| compound | space group | method | remark | volume [Å³ per atom] | measured |
|---|---|---|---|---|---|
| ScPt2Ge | Cmcm | DFT (PBEsol) | - | 16.3 | - |
| Fe1 Ir1 La1 Si2 | I$\bar{4}$m2 | DFT (r2SCAN) | - | 17.0 | - |
| Al2 Cu2 Ga1 Ni1 Sc2 Zr1 | Amm2 | DFT (r2SCAN) | - | 16.1 | - |
| Al1 Nb2 O8 V1 | Cm | PET-OMat-S (machine-learned potential) | - | 12.8 | - |
| ordered Cs$_{0.25}$Li$_{0.75}$Ta$_{0.25}$Nb$_{0.75}$S$_3$ | R$\bar{3}$ | hybrid DFT (HSE06) | - | 19.7 | - |
| Al1 Nb1 Ni4 | F$\bar{4}$3m | DFT (PBEsol) | - | 12.1 | - |
| Al5 Ga1 Se6 | Cm | HSE06+D3(BJ) | - | 23.8 | - |
| Sn3PtS8 | P2/m | SevenNet-l3i5+D3(BJ) (machine-learned potential) | - | 21.3 | - |
| Mg1 Se4 Te2 Zn5 | P31m | DFT (PBEsol) | - | 24.8 | - |
| Pd1 Pt1 Sb2 | P$\bar{3}$m1 | PET-OMat-S (machine-learned potential) | - | 21.3 | - |
| Ag1 Au1 Hf1 Zr1 | P4mm | DFT (PBEsol) | - | 19.1 | - |
| Cd1 Mg4 O6 Zn1 | Pm | DFT (PBEsol) | - | 10.1 | - |
| H6 Mg1 Sr2 | P$\bar{3}$m1 | hybrid DFT (HSE06) | - | 12.0 | - |
| Ga2AlN2As | Imm2 | DFT (r2SCAN) | - | 14.3 | - |
| Fr2Zn2Te3 | C2/m | DFT (r2SCAN) | - | 39.1 | - |
| ordered TiMnCoSn$_{0.25}$Ge$_{0.75}$ | P$\bar{4}$3m | MACE-MPA-0 (machine-learned potential) | - | 13.0 | - |
| InBSb2 | P3m1 | MACE-MPA-0 (machine-learned potential) | - | 26.3 | - |
| V7 W6 | R$\bar{3}$m | DFT (r2SCAN) | - | 14.5 | - |
| niobium tetratelluride | P4/mcc | PET-OMAD-S (machine-learned potential) | - | 28.7 | volume = 27.67 Å³/atom (diffraction) |
| Ge2 In1 Pd7 | I4/mmm | DFT (r2SCAN) | - | 16.2 | - |
| Al2 Ni2 Ru3 Ti3 | Amm2 | r2SCAN+rVV10 | - | 13.4 | - |
| Cu1 K1 Te1 | P$\bar{6}$m2 | hybrid DFT (HSE06) | - | 29.5 | Cu1 K1 Te1 (P63/mmc): volume = 28.57 Å³/atom (diffraction) |
| Ca1 Zn1 | Pm$\bar{3}$m | DFT (PBEsol) | - | 23.6 | - |
| lanthana | R$\bar{3}$c | DFT (r2SCAN) | - | 17.6 | La2O3 (Ia-3): volume = 18.62 Å³/atom (diffraction) |
| Mo1 Zr5 | P$\bar{1}$ | PET-OMat-S (machine-learned potential) | - | 21.8 | - |
| Br2 Ge1 I2 Rb2 | I4/mmm | hybrid DFT (HSE06) | - | 40.3 | - |
| Al2 O1 Sc6 | Fm$\bar{3}$m | WC | - | 18.6 | - |
| RhCuAg7 | Imm2 | hybrid DFT (HSE06) | - | 16.6 | - |
| AlB2SbAs2 | Cm | HSE12s | doubtful: it relaxed to a cell whose proportions differ from the given one's by over 8% | 17.8 | - |
| Ni1 Ti1 | Pnma | r2SCAN+rVV10 | - | 13.2 | Ni1 Ti1 (P21/m): volume = 13.70 Å³/atom (diffraction) |
| Ni1 P2 Si1 | P3m1 | DFT (PBEsol) | - | 16.4 | - |
| MgPd4Ag4 | I4/mmm | SevenNet-l3i5 (machine-learned potential) | - | 16.6 | - |